DFT results

According to DFT-r2SCAN, TaIr₈ (space group I4/mmm) has a crystallographic density Dx of 21.84 g/cm3, a ΔE vs. competing phases of 57 meV/atom, a cohesive energy per atom of 7.49 eV atom⁻¹ and a DOS(EF) of 0.75 per eV per atom.
At the DFT-r2SCAN level, V₂FeB₂ (space group P4/mbm) shows a crystallographic density Dx of 6.36 g/cm3, a ΔE vs. competing phases of 48 meV/atom, a cohesive energy per atom of 5.95 eV atom⁻¹ and a DOS(EF) of 0.40 per eV per atom.
At the DFT-r2SCAN level, Ba₃ZnAl₄ (space group P6₃mc) shows a crystallographic density Dx of 4.16 g/cm3, a ΔE vs. competing phases of 2 meV/atom, a cohesive energy per atom of 3.04 eV atom⁻¹ and a DOS(EF) of 0.50 per eV per atom.
At the HSE06 with spin-orbit coupling level, TaBr₄Cl (space group P1̄) shows a SOC-included electronic gap at the HSE06 level of 2.94 eV, an E_inv (HSE06, negative for inverted bands) of 3.09 eV and a topological gap (HSE06) of 0.00 eV.
At the r2SCAN+rVV10 level, AgZn₃GaS₅ (space group P1) shows a calculated energy gap of 2.2 eV.
At the DFT-r2SCAN level, Nb₂Sb₂₄O₄₁ (space group P222) shows a crystallographic density Dx of 6.03 g/cm3, a ΔE vs. competing phases of 103 meV/atom and a cohesive energy per atom of 4.30 eV atom⁻¹.
At the DFT-r2SCAN level, TlZn₃GaO₆ (space group R3m) shows a shear modulus G of 46 GPa and a Young's modulus of 127 GPa.
As measured, Al2Se3 (Cc) has a volume of 24.63 Å³/atom (diffraction). At the DFT-HSE06 level, Al₂Se₃ (aluminum selenide) (space group Cc) shows a cell volume per atom of 25 Å³/atom.
According to DFT-r2SCAN, Ti₄AlN₂ (space group Cmcm) has an electrical resistivity of a square nanowire 8 nm wide at 300 K (r2SCAN, with any SOC correction) of 27.1 μΩ cm, a Drude relaxation time at 300 K (r2SCAN, with any spin-orbit correction) of 13.1 fs, an electrical resistivity due to phonon scattering at 77 K in the Ziman approximation, using r2SCAN with any correction for spin-orbit interaction of 2.95 μΩ cm, a plasma frequency ωp (r²SCAN, with any spin-orbit correction) of 3.11 eV, a phonon-limited TCR at 300 K of 0.434 % per K and a maximum-to-minimum directional resistivity ratio from r2SCAN with any spin-orbit coupling correction of 4.77.
At the optB86b-vdW level, NaCu₂Te₂ (space group P3̄m1) shows a heat of formation of -0.3 eV atom⁻¹.
At the BSE on r2SCAN level, Tb₂(CN₂)₃ (space group C2/m) shows a linear dichroism in N K-edge XAS of 4.52 Mb and a BSE core-exciton binding energy of the first N K-edge peak of 0.8 eV.
According to DFT-HSE06, LiLa2RuO6 (space group P21/c) has a calculated energy gap of 2.6 eV.